Simulation summary

| formula | symmetry | case | theory | remark | result | lab value |
|---|---|---|---|---|---|---|
| FeNi3 | I4/mmm | on the lattice of FePd3 | LDA | - | DOS within ~0.2 eV of E$_F$ 1.278 states/eV per atom; average v$_F$ 2.079 10⁵ m/s; degree of spin polarisation around E$_F$ -70.40 %; largest local magnetic moment (spin contribution) 3.046 μB; MAE per atom (> 0 for easy axis) -0.078 meV/atom; volumetric magnetocrystalline anisotropy K$_{mc}$ (positive for easy axis, negative for easy plane) -0.921 MJ/m³ | unstrained FeNi3 (phase not stated): ordered moment = 2.91 μB (for Fe); unstrained FeNi3 (Pm-3m): magnetic anisotropy constant = -0.0025 MJ/m³ (K1, atomically ordered) |
| zirconium tin platinum selenide (ZrSnPt$_2$Se$_8$) | P1, #1 | - | GW (G0W0 from r2SCAN) | - | theoretical minimum direct band gap 1.478 eV | - |
| calcium nitride (CaN$_6$) | Fddd, #70 | -1.2% (100) biaxial strain | r²SCAN | - | theoretical minimum direct band gap 3.824 eV | - |
| Mn-Fe-Co-Pt compound MnFe$_3$Co$_3$Pt | Pmm2, #25 | +1.6% (010) biaxial strain | PBEsol | - | V/N 12 Å³/atom | - |
| Ba-Ag-In-Al compound Ba$_2$AgIn$_4$Al$_3$ | P$\bar{4}$m2, #115 | - | LDA | - | V/N 25 Å³/atom | - |
| Nb-Ir compound Nb$_5$Ir$_7$ | Pmm2, #25 | +1.2% (001) biaxial strain | MS-PBEl | - | DOS within ~0.4 eV of E$_F$ 0.817 states/eV per atom | - |
| InSeF | C2/m | - | vdW-DF-cx | - | hole eff. mass (directional harmonic avg.) 0.701 m0 | - |
| CH3N3O2Se | P-1 | on the lattice of CH3N3O2S | rVV10 | - | CBM effective mass 2.78 m0 | - |
| W$_2$VSe$_4$Te$_2$ | P3m1, #156 | - | rVV10 | - | formation enthalpy -0.3 eV/atom | - |
| HfZr$_2$PtAu$_2$Al$_3$ | Amm2, #38 | -3% (001) biaxial strain | r²SCAN | - | reflectance (589 nm) 51.88 %; n(589 nm) 3.564; k (589 nm) 2.966; n(193 nm) 1.943; k (193 nm) 2.115 | - |
| 8H-ZnS | P6$_3$mc, #186 | +2.4% biaxial strain in (11$\bar{2}$0), no Poisson relaxation | HSE06 | - | average nearest-neighbor distance ⟨d$_{NN}$⟩ 2.379 Å; d$_{min}$(Zn–first shell) 2.378 Å; longest Zn–neighbour distance in the first coordination sphere 2.398 Å | - |
| D019 Fe$_3$Ge | P6$_3$/mmc, #194 | ↑↓↑↓ spin order | r²SCAN | - | DOS within ~0.4 eV of E$_F$ 0.812 states/eV per atom; largest local magnetic moment (spin contribution) 2.562 μB | Fe3Ge (hexagonal kagome, Mn3Sn type, P63/mmc): ordered moment = 2 μB (for Fe) |
| Co3AgAl4 | P4/mmm | at 1.5 GPa | r²SCAN | - | V/N 12 Å³/atom | - |
| ordered Ti$_4$Mo$_{0.5}$W$_{0.5}$Ir$_3$ | I4/mmm, #139 | - | r²SCAN | - | DOS within ~0.4 eV of E$_F$ 0.839 states/eV per atom | - |
| calcium cobalt aluminum oxide (Ca$_2$CoAlO$_6$) | C2/m, #12 | - | HSEsol | - | total magnetic moment per atom 0.2 μB per atom | - |
| ordered Hf$_{0.5}$Ti$_{0.5}$O$_2$ | P$\bar{4}$2$_1$m, #113 | +1% (001) biaxial strain | LDA | doubtful | CBM effective mass 2.98 m0 | - |
| C$_{10}$H$_{22}$MnN$_4$O$_{16}$P$_4$ | P$\bar{1}$, #2 | under 7.5 GPa pressure | r2SCAN+rVV10 | - | lowest zone-center optical phonon frequency (negative if imaginary) 56.55 cm-1 | - |
| Sc-Ta-Mo-Ir compound ScTaMoIr | F$\bar{4}$3m, #216 | - | HSE06 | - | theoretical energy gap 0.0 eV | - |
| uranium copper arsenide (UCuAs$_2$) | P4/nmm, #129 | - | r²SCAN | - | V/N 19 Å³/atom | - |
| Nb-Ta-Mo compound NbTa$_4$Mo | C2/m, #12 | - | HSE06 | - | lowest zone-center optical phonon frequency (negative if imaginary) 110.6 cm-1 | - |
| FeV2InN | P4/mmm | spins parallel | PBEsol | - | V/N 12 Å³/atom | - |
| barium aluminum tin oxide (BaAl$_2$SnO$_6$) | R$\bar{3}$, #148 | - | MACE-MPA-0+D3(BJ) (machine-learned potential) | - | formation enthalpy -2.8 eV/atom | - |
| BeCu$_2$GeS$_4$ | I$\bar{4}$, #82 | -1.5% biaxial strain in (001), no Poisson relaxation | HSE12s | - | theoretical minimum direct band gap 2.868 eV; optical transition energy (median) 7.179 eV | - |
| tin cadmium zinc selenide (SnCd$_2$ZnSe$_4$) | P1, #1 | - | r²SCAN | - | V/N 27 Å³/atom | - |
| In$_3$GaBSb$_5$ | R3m, #160 | -3% [0001] uniaxial strain | PBEsol | - | DOS within ~0.2 eV of E$_F$ 0.102 states/eV per atom; strain energy per atom 7.598 meV/atom; uniaxial stress (+ tensile, − compressive) -2.616 GPa | - |
| mercury beryllium telluride (Hg$_2$BeTe$_3$) | I4/mmm, #139 | - | PBEsol | - | DOS within ~0.2 eV of E$_F$ 0.473 states/eV per atom; G$_{VRH}$ 22.17 GPa; Young's modulus E in the Hill approximation 59.22 GPa; second-order elastic constant C$_{11}$ 93.37 GPa; second-order elastic constant C$_{12}$ 53.53 GPa; second-order elastic constant C$_{13}$ 38.27 GPa | - |
| NiSi$_2$P$_3$ | Cm, #8 | Cm configuration | PBEsol | - | V/N 17 Å³/atom | - |
| intermetallic La2DyAg | I4/mmm | - | HSE12 | - | DOS within ~0.2 eV of E$_F$ 0.830 states/eV per atom; degree of spin polarisation around E$_F$ 5.54 %; largest local magnetic moment (spin contribution) 5.187 μB | - |
| Au-Ag-Sn compound AuAg$_2$Sn$_4$ | C2/m, #12 | -3% (001) biaxial strain | GAM | - | DOS within ~0.2 eV of E$_F$ 0.377 states/eV per atom | - |
| SnGe$_5$SeTe$_5$ | Cm, #8 | - | PET-OMat-S (machine-learned potential) | - | lowest zone-center optical phonon frequency (negative if imaginary) 44.35 cm-1 | - |
| Ta-Ir compound Ta$_2$Ir | I4/mmm, #139 | under uniaxial strain of +2% in the [001] direction, other dimensions fixed | MN12-L | - | theoretical energy gap 0.0 eV | - |
| Y$_6$As$_2$Sb$_3$Bi | C2/m, #12 | - | HSE06 | doubtful: it includes the strain energy of another functional's geometry | formation enthalpy -1.5 eV/atom | - |